PBEsol gives Ca2AgZn2 (#71) a ρ(300 K) of 15 μΩ-cm.
PBEsol gives IrPt3 (#65) a ρ(300 K) of 12 μΩ-cm.
r2SCAN predicts that CaNi2Ga (#194) has a ρ(300 K) of 14 μΩ-cm.
r2SCAN gives Nb3Ru (Immm) a ρ(300 K) of 10 μΩ-cm.
r2SCAN gives WVN (#12) a ρ(300 K) of 51 μΩ-cm.
r2SCAN predicts that ScPd2Au (P4/mmm) has a ρ(300 K) of 15 μΩ-cm.
PBEsol predicts that tungsten diboride (#59) has a ρ(300 K) of 9 μΩ-cm. As measured, WB2 (P63/mmc) has a resistivity of 23.49 μΩ cm (polycrystal, 295 K, four-point probe).
r2SCAN gives HfZrVN2 (R3m) (on the lattice of HfZrNbN2) a ρ(300 K) of 60 μΩ-cm.
r2SCAN gives Mg2Y2Au2AgZn (#115) a ρ(300 K) of 28 μΩ-cm.
r2SCAN gives CaLa2Se3 (#164) (in the BaLa2Se3 lattice) a ρ(300 K) of 84 μΩ-cm.
PBEsol predicts that Si3C (#31) (remark: doubtful) has a ρ(300 K) of 76 μΩ-cm.
r2SCAN gives CaPd2Ge2 (I4/mmm) a ρ(300 K) of 23 μΩ-cm.